DFT results

When TiZrBa2O6 in P4/mmm (-1.5% uniaxial deformation along [110]) is calculated with revTPSS, the calculated band gap is 1.91 eV. Experimentally, unstrained TiZrBa2O6 (alloy, Pm-3m) has a band gap of 3.3 eV (diffuse reflectance).